We ran DFT-r2SCAN on YScN$_{2}$ in P4/mmm (remark: doubtful; without LO-TO splitting) and found that its highest Γ-point phonon frequency is 541 cm⁻¹.
We ran DFT-PBE on FeAgC$_{2}$O$_{6}$ in R$\bar{3}$ (-2% strain applied along the [0001] axis) (remark: not the ground state; without LO-TO splitting) and found that its highest Γ-point phonon frequency is 1325 cm⁻¹.
We ran SCC-DFTB (tight binding) on Si-XII (remark: without LO-TO splitting) and found that its highest Γ-point phonon frequency is 484 cm⁻¹. In the lab, Si (diamond cubic, Fd-3m) shows a highest zone-centre phonon of 520 cm⁻¹ (single crystal, micro-Raman).
When SnSi$_{2}$O$_{6}$ in C2/c is calculated with DFT-PBEsol (remark: without LO-TO splitting), the highest Γ-point phonon frequency is 1095 cm⁻¹.
When PbSnO2 in P4mm (+2% uniaxial strain along [001], other dimensions held) is calculated with PBE+D3(BJ) (remark: without LO-TO splitting), the highest Γ-point phonon frequency is 427 cm⁻¹.
When TiN in Fm$\bar{3}$m (using the HfN cell parameters) is calculated with DFT-PBE (remark: without LO-TO splitting), the highest Γ-point phonon frequency is 302 cm⁻¹.
We ran PBE+D3(BJ) on CrF2 in P21/c (+1.2% biaxial strain in the (100) plane) (remark: without LO-TO splitting) and found that its highest Γ-point phonon frequency is 476 cm⁻¹.
When HfMoN2 in P-6m2 is calculated with DFT-PBEsol (remark: without LO-TO splitting), the highest Γ-point phonon frequency is 552 cm⁻¹.
When Sc4InN5 in R-3m is calculated with SevenNet-l3i5+D3(BJ) (machine-learned potential) (remark: without LO-TO splitting), the highest Γ-point phonon frequency is 689 cm⁻¹.
We ran Tersoff (force field) on GeSi$_{5}$ in Imm2 (P = 4 GPa) (remark: without LO-TO splitting) and found that its highest Γ-point phonon frequency is 560 cm⁻¹.
When ZrHf$_{3}$Se$_{5}$Te$_{3}$ in Pm is calculated with PET-MAD-S 1.6+D3(BJ) (machine-learned potential) (remark: without LO-TO splitting), the highest Γ-point phonon frequency is 241 cm⁻¹.
We ran PET-OMAD-S (machine-learned potential) on Sn$_{3}$C$_{5}$ in P$\bar{4}$3m (remark: without LO-TO splitting) and found that its highest Γ-point phonon frequency is 742 cm⁻¹.
When Si3P4 in I-43d is calculated with DFT (LDA) (remark: without LO-TO splitting), the highest Γ-point phonon frequency is 499 cm⁻¹. In the lab, Si3P4 (P-43m) shows a highest zone-centre phonon of 494 cm⁻¹ (nanostructure, infrared absorption).
When ZnPdMg$_{2}$ in P4/mmm (uniaxial strain ∥ [001]: +1%, transverse dimensions constant) is calculated with DFT-PBEsol (remark: without LO-TO splitting), the highest Γ-point phonon frequency is 290 cm⁻¹.
When Ge3SSeTe in #156 is calculated with PET-OMat-S (machine-learned potential) (remark: without LO-TO splitting), the highest Γ-point phonon frequency is 229 cm⁻¹.
When Ge$_{4}$SnS$_{3}$Te$_{2}$ in I4mm is calculated with SevenNet-l3i5 (machine-learned potential) (remark: without LO-TO splitting), the highest Γ-point phonon frequency is 274 cm⁻¹.
When zincblende BeS in F$\bar{4}$3m (uniaxial strain ∥ [001]: -3%, transverse dimensions constant) is calculated with PBEsol+D3(BJ)-ATM (remark: without LO-TO splitting), the highest Γ-point phonon frequency is 621 cm⁻¹.
We ran MACE-MPA-0 (machine-learned potential) on MoWTaN$_{3}$ in P$\bar{6}$ (remark: without LO-TO splitting) and found that its highest Γ-point phonon frequency is 540 cm⁻¹.
We ran PET-OMat-S (machine-learned potential) on Na9Pb4 in Cmcm (remark: without LO-TO splitting) and found that its highest Γ-point phonon frequency is 166 cm⁻¹.
When GaAl$_{4}$YN$_{6}$ in P3m1 is calculated with PET-OMAD-S (machine-learned potential) (remark: without LO-TO splitting), the highest Γ-point phonon frequency is 818 cm⁻¹.
When MoNi$_{6}$Si$_{6}$ in P6/mmm ((0001) biaxial strain, ε$_{∥}$ = +2.4%, ε$_{⊥}$ = 0) is calculated with MACE-MPA-0 (machine-learned potential) (remark: without LO-TO splitting), the highest Γ-point phonon frequency is 410 cm⁻¹.
We ran PET-OMAD-S (machine-learned potential) on Pb$_{3}$SnC$_{2}$Ge$_{2}$ in P3m1 (remark: without LO-TO splitting) and found that its highest Γ-point phonon frequency is 551 cm⁻¹.
When Ru$_{2}$CaSrO$_{6}$ in Imm2 is calculated with SevenNet-l3i5 (machine-learned potential) (remark: without LO-TO splitting), the highest Γ-point phonon frequency is 561 cm⁻¹.
We ran MACE-MPA-0 (machine-learned potential) on MoCrN$_{2}$ in R$\bar{3}$m (remark: not the ground state; doubtful: it relaxed to a cell whose proportions differ from the given one's by over 8%; without LO-TO splitting) and found that its highest Γ-point phonon frequency is 486 cm⁻¹.
When Nb$_{2}$La$_{2}$O$_{9}$ in C2/m is calculated with PET-OMat-S (machine-learned potential) (remark: without LO-TO splitting), the highest Γ-point phonon frequency is 822 cm⁻¹.
When TiO2 in P3221 is calculated with DFT-PBE (remark: without LO-TO splitting), the highest Γ-point phonon frequency is 959 cm⁻¹. When TiO2 (rutile, P42/mnm) is measured, the highest zone-centre phonon is 826 cm⁻¹ (B2g, highest Raman-active mode).
When ordered Sn$_{0.5}$Ge$_{0.25}$Si$_{0.25}$ in P$\bar{4}$m2 (-1% biaxial strain parallel to (001)) is calculated with PBE+D3(BJ) (remark: without LO-TO splitting), the highest Γ-point phonon frequency is 329 cm⁻¹.
When ordered In$_{0.75}$Al$_{0.25}$P in P$\bar{4}$3m is calculated with DFT-r2SCAN (remark: without LO-TO splitting), the highest Γ-point phonon frequency is 394 cm⁻¹.
We ran PET-OMat-S (machine-learned potential) on Al$_{5}$GaP$_{2}$Sb$_{4}$ in Cm (remark: without LO-TO splitting) and found that its highest Γ-point phonon frequency is 362 cm⁻¹.
We ran DFT-r2SCAN on Sc2InN3 in P4/mmm (+3% uniaxial strain along [001]) (remark: without LO-TO splitting) and found that its highest Γ-point phonon frequency is 593 cm⁻¹.
We ran DFT (LDA) on Ba$_{3}$NSb in Pm$\bar{3}$m (using the Sr$_{3}$NSb cell parameters) (remark: without LO-TO splitting) and found that its highest Γ-point phonon frequency is 174 cm⁻¹.
We ran DFT (LDA) on NaCl-type SnAs (remark: without LO-TO splitting) and found that its highest Γ-point phonon frequency is 95 cm⁻¹.